Computed values

formula & symmetry & system & method & remark & result & measured \\
\hline
ordered GeS₀.₂₅Se₀.₇₅ & Pmmm & - & HSE06 hybrid DFT & - & volume per atom 21.6 Å³/atom & - \\
CsRbAuF6 & Cm & +3% biaxial strain in the (010) plane & vdW-DF-cx & doubtful: the average over energy may be far from the value at the Fermi level itself, and can even change the other way & average DOS within approximately ±0.2 eV of the Fermi level 0.603 states/eV per atom & - \\
CuCd & P4/mmm & - & GGA-PBEsol & without LO-TO splitting & top zone-centre optical mode 170 1/cm & - \\
LaAgGa2Al & I-4m2 & - & HSE06 hybrid DFT & - & softest optical mode frequency at q = 0 (negative if unstable) 69.75 1/cm & - \\
ZnK₃F₆ & P1̄ & +3% biaxial strain in the (001) plane, other dimensions held & HSE03 & doubtful: a missing or small moment may come from starting with too little spin, or none & theoretical bandgap 0.00 eV & - \\
Zr3Se2 & I4/mmm & - & BEEF-vdW & - & volume per atom 22.7 Å³/atom & - \\
W₂InCsO₈ & P3̄m1 & -1% biaxial strain in the (10-10) plane & r2SCAN meta-GGA & - & energy relative to the unstrained structure 0.656 meV per atom; average in-plane stress (tensile positive) -0.519 GPa & - \\
ordered LiCl₀.₅Br₀.₅ & P4̄m2 & at 1 GPa & r2SCAN meta-GGA & without LO-TO splitting & top zone-centre optical mode 399 1/cm & - \\
CsRb2InBr4 & P2/m & +3.6% uniaxial strain along [010] & r2SCAN meta-GGA & - & theoretical bandgap 3.43 eV & - \\
Sn₂CdPb₂S₅ & R3̄m & +1.5% biaxial strain in the (0001) plane & r2SCANh & - & theoretical bandgap 0.79 eV & - \\
AgBaSeF & P4/nmm & +2% uniaxial strain along [100] & r2SCAN meta-GGA & without LO-TO splitting & top zone-centre optical mode 264 1/cm & - \\
ordered InP₀.₈As₀.₂ & Imm2 & - & PET-OMat-S+D3(BJ) (machine-learned potential) & - & volume per atom 26.1 Å³/atom & - \\
ordered In₀.₅Sc₀.₂₅Ga₀.₂₅N & R3m & on the lattice of Y2ScGaN4 & HSE06 hybrid DFT & - & theoretical smallest direct gap 1.872 eV & - \\
In₃Al₃SbAs₅ & Cm & - & BEEF-vdW & - & E_f -0.13 eV atom⁻¹ & - \\
PdCuAs & F4̄3m & - & GGA-PBEsol & without LO-TO splitting & top zone-centre optical mode 208 1/cm & - \\
MgTe & Pmmn & - & M08-HX & - & theoretical bandgap 5.16 eV & MgTe (F-43m): band gap 3.6 eV \\